[PET-OMat-S (machine-learned potential)] MgCd2SSe2 (#36): bulk modulus = 47 GPa
[MACE-MPA-0 (machine-learned potential)] Ba3Cu4Sb4 (#12), 8 GPa: volume = 23.9 Å³ per atom
[GGA-PBEsol] CaCu5-type lanthanum pentanickel, +3.38% [0001]/[11-20] shear strain: net magnetic moment = 0.21 μB per atom
[r2SCAN+D3(BJ)] SnNBr (#166): density = 6.250 g/cm³, mean distance to the nearest neighbour = 2.392 Å, lattice constant a = 3.583 Å, lattice constant c = 30.49 Å, mean distance from the Sn site to its 4 nearest neighbours = 2.180 Å
[PET-OMat-S (machine-learned potential)] Ru4Co4Si3Ge (Pm) (remark: without LO-TO splitting): highest zone-center phonon frequency = 385 cm⁻¹
[HSE06] Nb2Mo5 (C2/m), +1.5% biaxial strain in the (001) plane: density of states within about 0.2 eV of the Fermi level = 0.421 states/eV per atom, energy relative to the unstrained cell = 10.32 meV/atom, mean in-plane stress, positive in tension = 6.716 GPa
[HSE06] Na4SnPb3Br12 (I4/m): calculated band gap = 2.30 eV
[r²SCAN] Ca4RhIn3 (#25): density of states within about 0.2 eV of the Fermi level = 0.479 states/eV per atom
[rVV10] C4H12Al2B12Cl12 (#14), 3 GPa: volume = 12.9 Å³ per atom [expt.: C4H12Al2B12Cl12 (P21/c) at ambient pressure: volume = 15.47 Å³/atom (100 K, diffraction)]
[r²SCAN] CoAg2PdIn2 (#156): formation energy = -0.09 eV per atom
[r2SCAN+rVV10] Cs2FeSe2 (#72) (remark: doubtful: it includes the strain energy of another functional's geometry): formation energy = -1.07 eV per atom
[mBEEF] YTaN2O (#69): hole mass (harmonic mean over directions) = 0.356 m_e
[HSE06] 3C-aluminum nitride, 6 GPa: lattice constant a = 4.326 Å, density = 3.364 g/cm³, mean distance to the nearest neighbour = 1.873 Å, shortest distance from Al to its first shell of neighbours = 1.873 Å, longest distance from Al to its first shell of neighbours = 1.873 Å, change in volume = -2.634 % [expt.: AlN (P63mc) at ambient pressure: density = 3.2 g/cm³ (theoretical density); AlN (zincblende, F-43m) at ambient pressure: a = 4.38 Å]
[r²SCAN] Ti4CoCu3 (#107), +1.6% biaxial strain parallel to (001): calculated band gap = 0.00 eV
[DD-PBE0] Cs2PdHgBr6 (I4/mmm), -3% uniaxial strain along [100]: calculated smallest direct gap = 2.466 eV
[rev-vdW-DF2] cobalt phosphorus trisulfide (#12): volume = 17.3 Å³ per atom